{"compound": "Dy-V-Fe compound DyV2Fe10", "space_group": "Immm", "method": "r2SCAN+DMFT at 600 K with a fixed double counting, paramagnetic, with an assumed rate for phonons", "resistivity at 600 K by DMFT [μΩ cm]": 92}
{"compound": "AgGa3As2Se2", "space_group": "P-4m2", "system": "temperature: 300", "method": "Boltzmann equation in the hybrid HSE06", "mean lattice thermal conductivity at 300 K by the Boltzmann equation in HSE06 [W/(m K)]": 3.19, "lattice thermal conductivity in its worst direction at 300 K by the Boltzmann equation in HSE06 [W/(m K)]": 1.59, "ratio of the best direction's lattice thermal conductivity to the worst's at 300 K by the Boltzmann equation in HSE06": 2.51, "mean width of the phonons, as a share of their frequency, at 300 K by the Boltzmann equation in HSE06 [%]": 2.39, "share of the lattice thermal conductivity that is tunnelling between modes at 300 K by the Boltzmann equation in HSE06 [%]": 3.29}
{"compound": "Cs6ReAs4", "space_group": "P63mc", "method": "r2SCAN+rVV10", "remark": "the magnetic order is undecided", "largest atomic moment [μB]": 0.09, "magnetisation [T]": 0.01, "size of the spin polarisation at Fermi level [%]": 19}
{"compound": "GeTe", "space_group": "Pnma", "system": "temperature: 900, bands: hse06", "method": "Boltzmann transport with scattering in proportion to the density of states (r2SCAN's bands fitted to HSE06's, with spin-orbit coupling)", "Seebeck coefficient without doping at 900 K, with scattering in proportion to the density of states [μV/K]": -177}
{"compound": "β-Ga2Se3", "space_group": "Cc", "system": "temperature: 300", "lab value": "Ga2Se3 (defect zinc blende, F-43m): thermal conductivity 0.51 W/(m K) (lattice part)", "method": "Boltzmann equation in PET-MAD, on a structure that the potential relaxed and DFT didn't", "mean lattice thermal conductivity at 300 K by the Boltzmann equation in a learned potential [W/(m K)]": 5.36, "lattice thermal conductivity in its best direction at 300 K by the Boltzmann equation in a learned potential [W/(m K)]": 6.40, "lattice thermal conductivity in its worst direction at 300 K by the Boltzmann equation in a learned potential [W/(m K)]": 4.48, "ratio of the best direction's lattice thermal conductivity to the worst's at 300 K by the Boltzmann equation in a learned potential": 1.43, "mean lattice thermal conductivity with one isotope of each element at 300 K by the Boltzmann equation in a learned potential [W/(m K)]": 5.49, "mean width of the phonons, as a share of their frequency, at 300 K by the Boltzmann equation in a learned potential [%]": 0.95}
{"compound": "BiZn2O2(AsO4)", "space_group": "Pnma", "method": "r2SCAN+rVV10", "density [g/cm³]": 6.61, "energy above competing phases [meV/atom]": 23, "cohesive energy [eV/atom]": 4.15}
{"compound": "strontium indium germanide (Sr2InGe)", "space_group": "P2_1/m", "method": "r2SCAN+rVV10", "volume [Å³ per atom]": 32.1}
{"compound": "zircon-type YAsO4", "space_group": "I41/amd", "lab value": "density 4.85 g/cm³ (chernovite (zircon type))", "method": "r2SCAN+rVV10", "density [g/cm³]": 4.85, "energy above competing phases [meV/atom]": 8, "cohesive energy [eV/atom]": 5.81}
{"compound": "Hf-Pd-Cu compound HfPdCu", "space_group": "I4mm", "method": "DFT-r2SCAN", "density [g/cm³]": 12.13, "energy above competing phases [meV/atom]": -14, "cohesive energy [eV/atom]": 5.33, "states at Fermi level [per eV per atom]": 0.36}
{"compound": "Fe3Co4Si", "space_group": "I4/mmm", "method": "r2SCAN+DMFT at 600 K with a fixed double counting", "daylight transmittance of a metal's 10 nm film by DMFT [%]": 21, "paramagnet's gap in DMFT's optics [eV]": 0.0, "weight of the conductivity under 0.5 eV by DMFT, as a share of the bands' [%]": 48, "absorption coefficient at 5000 nm by DMFT [per μm]": 25.5, "reflectance at 5000 nm by DMFT [%]": 82, "solar absorptance of a flat surface by DMFT [%]": 35.1}
{"compound": "La-Pd-Sn compound LaPd4Sn12", "space_group": "Im-3", "method": "DFT-r2SCAN", "formation energy [eV per atom]": -0.35}
{"compound": "ordered RbTe0.5S0.5", "space_group": "Pnma", "method": "AMSET without the carriers' screening of phonons (r2SCAN's bands fitted to HSE06's, with spin-orbit coupling)", "share of polar phonons in the pure crystal's scattering of holes at 600 K [%]": 97, "ratio of the best axis's peak power factor with holes at 600 K by AMSET to the worst axis's at that doping": 4.0, "peak power factor with holes at 600 K by AMSET along the best axis [μW/(cm K²)]": 0.9, "conductivity with 10¹⁹ holes per cm³ at 600 K by AMSET [S/cm]": 0.00, "mobility with 10¹⁹ holes per cm³ at 600 K by AMSET [cm²/(V s)]": 0.0}
{"compound": "Ta3Te2", "space_group": "I4/mmm", "method": "Ziman's formula (on r2SCAN's electron-phonon coupling, with PBEsol's spin-orbit correction)", "rise of the phonon-limited resistivity with temperature at 300 K in r2SCAN, with any correction for spin-orbit coupling [% per K]": 0.349}
{"compound": "AgPtO2", "space_group": "P2/m", "method": "DFT-HSE06", "formation energy [eV per atom]": -0.34}
{"compound": "magnesium cadmium zinc telluride (Mg2CdZn2Te5)", "space_group": "C2", "method": "r2SCAN+rVV10", "formation energy [eV per atom]": -0.72}
{"compound": "Ru5Nb2SiB2", "space_group": "P4/mbm", "method": "DFT-r2SCAN", "formation energy [eV per atom]": -0.65}
{"compound": "Mg2GeSiN4", "space_group": "Pmn21", "method": "DFT-HSE06", "calculated least direct gap [eV]": 4.00, "calculated band gap with spin-orbit coupling [eV]": 4.00}
{"compound": "bismuth tantalum oxide (BiTaO4)", "space_group": "Pnna", "method": "G0W0@r2SCAN, with spin-orbit coupling where it matters, averaged at 300 K, over all directions", "mean electron mass by G0W0 [mₑ]": 1.48}
{"compound": "Lu6Zn23", "space_group": "Fm-3m", "method": "DFT-r2SCAN", "net magnetic moment [μB per atom]": 0.00}
{"compound": "lutetium gallium oxide (LuGaO3)", "space_group": "P6_3cm", "system": "temperature: 300", "method": "DFT-HSE06", "lattice thermal conductivity along c at 300 K by the Boltzmann equation in HSE06 [W/(m K)]": 15.55}
{"compound": "silver cadmium gallium sulfide (AgCd2GaS4)", "space_group": "Pmn2_1", "lab value": "band gap 2.28 eV (single crystal, 297 K, optical absorption edge)", "method": "TASK", "calculated band gap [eV]": 2.59}
{"compound": "Tm3N2S", "space_group": "P-3m1", "method": "DFT-r2SCAN", "formation energy [eV per atom]": -2.16}
{"compound": "rock-salt YSe", "space_group": "Fm-3m", "lab value": "bulk modulus 82 GPa (powder, high-pressure energy-dispersive XRD)", "method": "DFT-r2SCAN", "bulk modulus [GPa]": 85}
{"compound": "Ga3BN4", "space_group": "Cm", "system": "start: r²SCAN, carriers: holes", "method": "G0W0@r2SCAN", "hole mass by G0W0, in the lightest direction [mₑ]": 0.35, "hole mass by G0W0, in the heaviest direction [mₑ]": 2.29, "assured density-of-states mass of the holes by G0W0 [mₑ]": 1.15, "complexity factor of the holes by G0W0": 1.8, "assured complexity factor of the holes by G0W0": 1.8}
{"compound": "Rb2IrN2", "space_group": "P-3m1", "method": "DFT-r2SCAN", "density [g/cm³]": 5.20, "energy above competing phases [meV/atom]": 90, "cohesive energy [eV/atom]": 3.74, "states at Fermi level [per eV per atom]": 0.19}
{"compound": "Sm-Pd-Ga compound SmPdGa", "space_group": "Pnma", "method": "linear response in r2SCAN", "electron-phonon coupling λ": 0.607}
{"compound": "Y-Au-Zn compound YAu2Zn3", "space_group": "P6/mmm", "system": "(11-21) facet", "method": "DFT-r2SCAN", "work function [eV]": 4.13}
{"compound": "copper titanium oxide (CuTiO3)", "space_group": "P-1", "method": "r2SCAN+U", "remark": "without scattering by spins", "lattice thermal conductivity along a at 300 K by the Boltzmann equation in r2SCAN+U [W/(m K)]": 9.08, "lattice thermal conductivity along b at 300 K by the Boltzmann equation in r2SCAN+U [W/(m K)]": 8.49, "lattice thermal conductivity along c at 300 K by the Boltzmann equation in r2SCAN+U [W/(m K)]": 9.41, "lattice thermal conductivity in its best direction at 300 K by the Boltzmann equation in r2SCAN+U [W/(m K)]": 10.12, "mean lattice thermal conductivity with one isotope of each element at 300 K by the Boltzmann equation in r2SCAN+U [W/(m K)]": 8.09}
{"compound": "Sc2Sr2Ge2O", "space_group": "I4/mmm", "method": "DFT-r2SCAN", "net magnetic moment [μB per atom]": 0.00}
{"compound": "lead indium oxide (PbIn2O5)", "space_group": "Cmcm", "method": "DFT-r2SCAN", "volume [Å³ per atom]": 15.0}
{"compound": "Rh4GeSb3", "space_group": "Pm", "method": "Eliashberg theory (on r2SCAN's linear response, with PBEsol's spin-orbit correction)", "product of λ and the phonons' mean square energy in r2SCAN, with any correction for spin-orbit coupling [meV²]": 115, "logarithmic mean energy of the phonons that couple in r2SCAN, with any correction for spin-orbit coupling [meV]": 13.2}
{"compound": "CaGa2S4", "space_group": "P21/c", "system": "(110) surface", "method": "DFT-r2SCAN", "remark": "perhaps lowered by a distortion", "surface energy [J/m²]": 0.54}